Computed values

CCl3F3Si (C2/m, No. 12), pressure: 3 GPa by HSE06+D3 => computed Eg^dir 7.751 eV
MnNiZn4Cd2 (P4/mmm, No. 123) by vdW-DF-cx => D(E) averaged from about 0.2 eV below to about 0.2 eV above EF 0.394 states/eV per atom, degree of spin polarisation around EF -13.54 %, largest local magnetic moment (spin contribution) 3.173 Bohr magnetons
Fe3CoNi12 (P4/mmm) by r²SCAN+rVV10 => E_f -0.09 eV/atom
SnReSe4 (C2/m) by rVV10 => E_f -0.15 eV/atom
Nb4W5Co (P4/mmm, No. 123) by r2SCAN meta-GGA => reflectance (589 nm) 61.16 %, real part of the complex refractive index at 589 nm 2.946, imaginary refractive index (589 nm) 3.844, real part of the complex refractive index at 193 nm 1.209, imaginary refractive index (193 nm) 3.212
NiAg2CuIn2 (P3m1, No. 156) by revTPSS (remark: doubtful: it includes the strain energy of another functional's geometry) => E_f 0.01 eV/atom
digadolinium carbide (Gd2C) (R-3m, No. 166), -1% strain applied along the [0001] axis by GGA-PBEsol => magnetic moment per atom 5.11 μB per atom; vs measured: unstrained Gd2C (anti-CdCl2-type layered rhombohedral, R-3m): saturation moment per atom = 5.2 μB (single crystal, 2 K, vibrating sample magnetometry)
PdPtNi4B2 (Amm2), +1.6% biaxial strain in the (001) plane by PET-OMat-S (machine-learned potential) => atomic volume 10.7 Å³/atom
Ru2PtNiAl4 (P4mm, No. 99) by GGA-PBEsol => atomic volume 13.1 Å³/atom
ScPdNiGa (F-43m, No. 216) by MACE-MPA-0 (machine-learned potential) => frequency of the lowest Γ-point optical mode (negative values denote imaginary frequencies) 107.9 cm-1
Sn4Si7C (Pm, No. 6) by optB88-vdW (remark: doubtful: it includes the strain energy of another functional's geometry) => E_f 0.34 eV/atom
ordered SnS0.25Se0.5Te0.25 (R3m, No. 160) by HSE06 hybrid DFT => computed band gap Eg 0.32 eV
RePd5 (Cmmm, No. 65), -1.2% isotropic strain within the (001) plane by optPBE-vdW => D(E) averaged from about 0.2 eV below to about 0.2 eV above EF 1.014 states/eV per atom, elastic strain energy 3.748 meV per atom, average in-plane stress (tensile positive) -3.307 GPa
Ta2Mn3Al (P4/mmm) by BLYP => magnetic moment per atom 0.34 μB per atom
RbGeBiI6 (P312, No. 149) by MS0 => conduction-band effective mass 0.65 m_e
NiAg2CuO4 (P2/m, No. 10), +1% isotropic strain within the (001) plane by CHGNet 0.3.0 (machine-learned potential) => elastic strain energy 1.229 meV per atom, average in-plane stress (tensile positive) 1.595 GPa
CaCdPH (P63mc), +2% biaxial strain in the (0001) plane by r²SCAN-L => atomic volume 19.4 Å³/atom
CuGa4AlTe8 (P-42m), -3% uniaxial strain along [001] by PET-OMat-S (machine-learned potential) => atomic volume 30.9 Å³/atom
Ta2Cu3 (I4/mmm) by GGA-PBEsol => D(E) averaged from about 0.2 eV below to about 0.2 eV above EF 0.793 states/eV per atom
PdN2F14 (I4/m, No. 87), biaxially strained by +4.5% in the (001) plane, cell otherwise fixed by HSE06+D3 => computed band gap Eg 4.73 eV
ordered Al2S2Se0.5Te0.5 (C2/m, No. 12) by GGA-PBEsol => hole conductivity effective mass (directional harmonic mean) 0.936 m_e, median optical transition energy E_med 3.721 eV
Mo4SnSTe9 (Cm) by r²SCAN+rVV10 => atomic volume 27.0 Å³/atom
tetragonal calcium titanate (I4/mcm, No. 140), -1.5% strain applied along the [110] axis by r2SCAN meta-GGA => elastic strain energy 2.411 meV per atom, uniaxial stress σ (positive in tension) -4.678 GPa
bismuth-IV (Cmce, No. 64), -3% uniaxial deformation along [010], cell otherwise fixed by HSEsol => computed band gap Eg 0.00 eV; vs measured: Bi (phase not stated): band gap = 0.8 eV (monolayer, planar honeycomb bonded to SiC(0001), topologically nontrivial gap)